Computed values

DFT (PBEsol) run on Na4HgP2 in R-3m, +1.5% uniaxial strain along [0001] finished: V/N = 26.1 Å³/atom [observed: unstrained Na4HgP2 (R-3m): volume 26.32 Å³/atom (diffraction)]
HSE06 hybrid DFT run on Ge2SeTe, 2D sheet, +3% uniaxial strain along the shortest lattice vector, other dimensions fixed finished: electron effective mass m* = 0.11 m₀
r2SCAN meta-GGA run on orthorhombic Sc4Sn3Ge in Pmm2, No. 25, ε_[001] = -2%, uniaxial finished: longest Sn bond length in the first coordination shell = 3.204 Å, ⟨ε⊥⟩ = 0.338 %
r2SCAN+D3(BJ) run on triclinic PdO2F5 in P1, No. 1, ε_[001] = -2.4%, uniaxial finished: DOS within ~0.2 eV of EF = 0.644 states/eV per atom, strain energy = 0.747 meV atom⁻¹, tension-positive uniaxial stress = -0.855 GPa
GLLB-SC run on AgGaS2 in P3m1, -1.5% uniaxial strain along [11-20] finished: reciprocal of the direction-averaged inverse hole effective mass = 0.725 m₀
DFT (PBEsol) run on monoclinic Au2MnF6 in C2/m, No. 12 finished: DOS within ~0.2 eV of EF = 0.151 states/eV per atom, spin polarisation of the electronic states near the Fermi level = 58.30 %, maximum atom-resolved spin moment = 2.645 Bohr magnetons
r2SCAN meta-GGA run on double perovskite LiLa2RuO6, uniaxial ε_[100] = +2%, ε⊥ = 0 finished: mean nearest-neighbour distance = 2.064 Å, d_min(Ru–first shell) = 1.957 Å, longest Ru bond length in the first coordination shell = 1.966 Å
WC run on hexagonal Mn2Ge in P6_3/mmc, No. 194, (0001) biaxial strain, ε = +2.25% finished: magnetization M = 1.39 μB/atom
HISS+SOC run on tetragonal Pt5ZnSi in P4/mmm, No. 123 (remark: doubtful) finished: DOS within ~0.2 eV of EF = 0.381 states/eV per atom
HSE06+BSE run on monoclinic YbYO4 in Cm, No. 8 finished: EB of the lowest-lying direct exciton = 2.295 eV, refractive index at 589 nm including excitonic effects = 2.014
PET-MAD-S 1.6+D3(BJ) (machine-learned potential) run on triclinic CaBeP2Te3Se3 in P1, No. 1 finished: isotropic shear modulus μ (Hill approximation) = 11.58 GPa, aggregate Young's modulus Y (VRH) = 28.84 GPa, Hill-averaged Poisson ratio = 0.245
r2SCAN meta-GGA run on Y2O2Te in I4/mmm finished: V/N = 19.2 Å³/atom
DFT-LDA run on hexagonal hafnium monosulfide (HfS) in P6_3/mmc, No. 194 finished: second-order elastic constant C13 = 120.7 GPa, second-order elastic constant C33 = 344.6 GPa, second-order elastic constant C44 = 192.2 GPa, Hill-averaged Poisson ratio = 0.251, isotropic aggregate VP = 5.473 km/s, S-wave velocity of the polycrystalline material = 3.156 km/s
DFT (PBEsol) run on rhombohedral InAl3PSb3 in R3m, No. 160 (remark: doubtful: the gap is so narrow that the bands may be inverted) finished: electron effective mass m* = 0.07 m₀
DFT (PBEsol) run on hexagonal CrIr3 in P6_3/mmc, No. 194, ε_[0001] = +1.5%, uniaxial finished: lattice parameter a = 5.362 Å, unit-cell edge length c = 4.331 Å, volumetric mass density = 19.36 g/cm^3, mean nearest-neighbour distance = 2.651 Å, d_min(Cr–first shell) = 2.652 Å, longest Cr bond length in the first coordination shell = 2.681 Å
PET-OMAD-S (machine-learned potential) run on trigonal BaSn2Te3 in P-3m1, No. 164, P3m1 configuration, 33% heteroatomic pairs finished: ΔHf = -0.73 eV atom⁻¹
PET-OMat-S (machine-learned potential) run on B2 CoFe, (110) biaxial strain, ε = +3% finished: V/N = 11.9 Å³/atom [observed: unstrained CoFe (Pm-3m): volume 11.66 Å³/atom (diffraction)]
MACE-MPA-0 (machine-learned potential) run on orthorhombic silver aluminum diselenide (AgAlSe2) in Pna2_1, No. 33 finished: V/N = 25.5 Å³/atom [observed: AgAlSe2 (I-42d): volume 23.83 Å³/atom (diffraction)]
r2SCAN meta-GGA run on tetragonal MoCr7 in I4/mmm, No. 139, under 6 GPa finished: second-order elastic constant C33 = 553.7 GPa, second-order elastic constant C44 = 110.4 GPa, Hill-averaged Poisson ratio = 0.300, isotropic aggregate VP = 7.672 km/s, S-wave velocity of the polycrystalline material = 4.103 km/s, θD from elastic constants = 601.5 K
DFT (PBEsol) run on trigonal ZrV2SiC4 in P3m1, No. 156 finished: DOS within ~0.2 eV of EF = 0.583 states/eV per atom
optB86b-vdW run on cubic FeTi2S4 in Fd-3m, No. 227 (remark: not the ground state) finished: magnetization M = 0.31 μB/atom
r2SCAN+D4 run on cubic AuZnAs in P-43m, No. 215 finished: computed band gap = 0.00 eV
AM05 run on monoclinic Ti4PdPtNi2Si4 in Pm, No. 6, lattice fixed to that of Hf4PdPtNi2Si4 finished: electron effective mass m* = 1.35 m₀
DFT (PBEsol) run on NbOF2 in P4/mmm finished: V/N = 15.8 Å³/atom